According to DFT (PBEsol), SiO2 (P6522) has a cell volume per atom of 18.2 Å³/atom. Measurements on SiO2 (P3121) find a volume of 12.58 Å³/atom (diffraction).

At the DFT (r2SCAN) level, HfTiSi$_2$O$_8$ (Pmmm) (-4.5% biaxial strain parallel to (010)) shows a cell volume per atom of 9.0 Å³/atom.